Ga4SbAs3 (P-43m, #215) was studied in PBEsol, where its bulk elastic modulus equals 63 GPa.
Within PBE, YScGaAlN4 (P2/m) is found to have a bulk elastic modulus of 162 GPa.
Within PET-OMat-S (machine-learned potential), CuPd3 (Pm-3m) is found to have a bulk elastic modulus of 164 GPa.
LaSc (P4/mmm, #123) was studied in PBEsol, where its bulk elastic modulus equals 39 GPa.
rocksalt YSb (Fm-3m, #225) was studied in r2SCAN, where its bulk elastic modulus equals 64 GPa. In experiments on YSb (Fm-3m), the bulk modulus is 58 GPa (synchrotron powder X-ray diffraction under pressure).
Hf2Ti2NbN5 (R3m, #160) was studied in PET-OMat-S (machine-learned potential), where its bulk elastic modulus equals 257 GPa.
Within PBEsol, Ti2InN3 (P-3m1, #164) is found to have a bulk elastic modulus of 246 GPa.
Os2CrFeSb6As2 (Cm, #8) was studied in PET-OMat-S (machine-learned potential), where its bulk elastic modulus equals 108 GPa.
Within PET-OMAD-S (machine-learned potential), Hf5ZrN6 (C2/m, #12) is found to have a bulk elastic modulus of 261 GPa.
NbSi2C3 (P3m1, #156) was studied in PET-MAD-S 1.6 (machine-learned potential), where its bulk elastic modulus equals 204 GPa.
Within PBEsol, AlInP2 (P-4m2, #115) is found to have a bulk elastic modulus of 77 GPa.
HgTe (F-43m) was studied in RPBE, where its bulk elastic modulus equals 29 GPa. In experiments on it, the bulk modulus is 42.3 GPa.
Within PBE, ZnSiN2 (R3m) is found to have a bulk elastic modulus of 168 GPa.
PdNiSi2 (Pmn21, #31) was studied in PBEsol, where its bulk elastic modulus equals 176 GPa.
Within PBEsol, Nb2WVO8 (Cmm2) (remark: not the ground state) is found to have a bulk elastic modulus of 255 GPa.
TaNbW2 (P2/m, #10) was studied in PBE, where its bulk elastic modulus equals 242 GPa.
Within PET-OMAD-S+D3(BJ) (machine-learned potential), Al4As3P (P-43m, #215) is found to have a bulk elastic modulus of 77 GPa.
Ta2NbGe6 (C222, #21) was studied in MACE-MPA-0 (machine-learned potential), where its bulk elastic modulus equals 185 GPa.
Al6P2SbAs3 (Cm, #8) was studied in PET-OMAD-S (machine-learned potential), where its bulk elastic modulus equals 69 GPa.
CoNiAl2 (I4/mmm, #139) was studied in EAM (force field), where its bulk elastic modulus equals 157 GPa.
Within PET-OMat-S (machine-learned potential), Ag3As (P63cm, #185) is found to have a bulk elastic modulus of 76 GPa.
Lu2TaNbO8 (P2, #3) was studied in MACE-MPA-0 (machine-learned potential), where its bulk elastic modulus equals 112 GPa.
BaSrNbTiO6 (P4/nmm, #129) was studied in MACE-MPA-0 (machine-learned potential), where its bulk elastic modulus equals 164 GPa.
AgAlSeS (I212121, #24) was studied in MACE-MPA-0 (machine-learned potential), where its bulk elastic modulus equals 53 GPa.
Within WC, antifluorite Mg2Ge (Fm-3m, #225) is found to have a bulk elastic modulus of 55 GPa. Measurements on Mg2Ge (Fm-3m) find a bulk modulus of 54.6 GPa (Voigt average from measured stiffnesses).
In6Ga2P6AsSb (Cm, #8) was studied in MACE-MPA-0 (machine-learned potential), where its bulk elastic modulus equals 63 GPa.
Within MACE-MPA-0 (machine-learned potential), Na2Li2TaNb3O12 (R3) is found to have a bulk elastic modulus of 93 GPa.
Ca4SiGe7 (R3m, #160) was studied in PET-OMat-S (machine-learned potential), where its bulk elastic modulus equals 48 GPa.
Within optB88-vdW, ZrSn3Se8 (P-3m1) is found to have a bulk elastic modulus of 32 GPa.
Within PET-MAD-S 1.6 (machine-learned potential), Hf2Ta2WC5 (Imm2) is found to have a bulk elastic modulus of 258 GPa.
Pb3S2Se (C2/m, #12) was studied in PET-MAD-S 1.6 (machine-learned potential), where its bulk elastic modulus equals 53 GPa.
tetragonal AgInSe2 was studied in PBE, where its bulk elastic modulus equals 45 GPa. Experiment gives AgInSe2 (I-42d) a bulk modulus of 42 GPa (chalcopyrite).